Calculated properties

rhombohedral Ti₂W₃Al (R3̄m, #166) was studied in r²SCAN, where its energy of formation equals 0.0 eV/atom.

Within r²SCAN, trigonal PbDyBi₃Si₃O₁₃ (P3, #143) (remark: 4f levels left out) is found to have a calculated band gap of 4.3 eV.

orthorhombic NiP₂ (Pnnm, #58) was studied in isotropic Eliashberg theory in r2SCAN, where its superconducting temperature by isotropic Eliashberg theory in r2SCAN equals 0.0 K.

orthorhombic SnIBr (Pnma, #62) was studied in r²SCAN, where its calculated band gap equals 2.7 eV.

Sr2Pb (Fm-3m) (temperature: 300) was studied in r²SCAN, where its lattice thermal conductivity along c at 300 K by the Boltzmann equation in r2SCAN equals 2.79 W/(m K).

Within r²SCAN, orthorhombic TiGeSi (Fdd2, #43) is found to have an energy of formation of -0.4 eV/atom.

Within r2SCAN+rVV10, HfZrAsTe (R3m) is found to have an energy of formation of -1.0 eV/atom.

As measured, LaScO3 (Pnma) has a volume of 13.31 Å³/atom (diffraction). orthorhombic LaScO₃ was studied in HSE, where its volume equals 13 Å³/atom.